compound & space group & system & method & remark & result & measured \\
\hline
Au2In & P63/mmc & - & SevenNet-0 (machine-learned potential) & - & ΔHf -0.12 eV per atom & - \\
HgTe & P3_221 & - & DFT-PBE & doubtful & average ε∞ 14.64; long-wavelength index of refraction (isotropic average) 3.826 & HgTe (F-43m): electronic permittivity 14.1 (1.4e+18 carriers per cm³, 296 K, n-type, background value at plasma edge, zero field, infrared plasma reflection), refractive index 3.7 \\
BeB12C2 & R-3m & - & DFT-PBE & doubtful: it includes the strain energy of another functional's geometry & ΔHf -0.05 eV per atom & - \\
NaEuCd2 & P4/mmm & - & DFT-PBE & doubtful & Fermi velocity averaged over the Fermi surface 3.372 10⁵ m/s & - \\
HfTiS4 & P-3m1 & +2% biaxial strain in the (0001) plane & rev-vdW-DF2 & - & energy difference ΔE with respect to the unstrained lattice 7.963 meV/atom; mean in-plane normal stress in the tension-positive convention 3.155 GPa & - \\
Al2SeS & - & ultrathin sheet, on the lattice of Ga2SeS & DFT (r2SCAN) & - & ionization potential (IP) 6.17 eV & - \\
MnI2 & C2/m & +1.6% uniaxial strain along [010] & rev-vdW-DF2 & - & directional harmonic mean hole mass ⟨1/mh*⟩⁻¹ 0.679 m₀; maximum site-projected spin moment 4.301 Bohr magnetons; energy difference ΔE with respect to the unstrained lattice 1.073 meV/atom; uniaxial tensile stress (negative in compression) 0.661 GPa & unstrained MnI2 (CdI2 type, P-3m1): ordered moment 4.6 μB (for Mn, helimagnetic phase) \\
cinnabar-type HgSe & P3121 & - & DFT-PBEsol & - & mean atomic volume 25.4 Å³/atom & HgSe (F-43m): volume 28.07 Å³/atom (diffraction) \\
LaCrGe3 & P63/mmc & -3% biaxial strain in the (0001) plane, other dimensions held & DFT-PBEsol & - & net magnetic moment μ 0.24 μB/atom & unstrained LaCrGe3 (hexagonal, P63/mmc): saturation moment per atom 0.25 μB \\
Ir2CoNiAl4 & P4/mmm & - & DFT (r2SCAN) & - & net magnetic moment μ 0.06 μB/atom & - \\
CoTeO3F & P2_1/c & - & PBE+U & - & maximum site-projected spin moment 3.100 Bohr magnetons & - \\
FeCoNi2B2 & Fmm2 & +2.4% uniaxial strain along [010], other dimensions held & RPBE & - & DOS within ~0.2 eV of EF 0.820 states/eV per atom; degree of spin polarisation around EF -37.62 %; maximum site-projected spin moment 2.150 Bohr magnetons & - \\
Fe3Co4 & R-3m & +1.6% uniaxial strain along [11-20] & optB88-vdW & - & DOS within ~0.2 eV of EF 1.583 states/eV per atom & - \\
Ga3PAs2 & I-4m2 & - & DFT-PBE & - & mean atomic volume 22.7 Å³/atom & - \\
Mg2CdZnO4 & P3m1 & - & PBE0@PBE & - & calculated band gap 3.15 eV & - \\
La2Ti2O7 & Fd-3m & on the lattice of La2Zr2O7 & DFT-PBEsol & - & calculated minimum direct band gap 2.645 eV & unstrained La2Ti2O7 (monoclinic perovskite, P21): band gap 3.8 eV \\
SrSnO3 & P4/mbm & - & DFT-PBE & - & density ρ 6.122 g/cm3; mean nearest-neighbour (NN) spacing 2.190 Å; a 5.745 Å; c-axis lattice parameter 4.181 Å; shortest Sn nearest-neighbor distance 2.079 Å & SrSnO3 (perovskite, Pnma): density 6.434 g/cm³ (from unit-cell volume) \\
ZrTiC2 & Pmmn & - & PET-OMAD-S (machine-learned potential) & doubtful: it relaxed to a cell whose proportions differ from the given one's by over 8% & mean atomic volume 11.1 Å³/atom & - \\
Sr2HfZrO6 & I4/m & - & LDA+U & doubtful & directional harmonic mean hole mass ⟨1/mh*⟩⁻¹ 2.224 m₀ & - \\
NbMoSe3Te & P3m1 & - & optB88-vdW & - & ΔHf -0.60 eV per atom & - \\
CuSe & F-43m & on the lattice of CuS & DFT-PBEsol & without LO-TO splitting & ω_max(Γ) 289 cm-1 & unstrained CuSe (hexagonal CuSe, P63/mmc): highest zone-centre phonon 262 cm⁻¹ (powder, micro-Raman spectroscopy) \\
MnMoAs2Cl2 & Cm & +0.8% biaxial strain in the (001) plane & rev-vdW-DF2 & - & mean atomic volume 19.4 Å³/atom & - \\
Ni9Al2Ge & P-3m1 & - & DFT-PBEsol & - & mean atomic volume 10.9 Å³/atom & - \\
CaPtCdSn & Amm2 & -3% biaxial strain in the (010) plane & DFT-PBE & doubtful: the k-mesh, or the interpolation on it, may be too coarse & DOS within ~0.2 eV of EF 0.315 states/eV per atom & - \\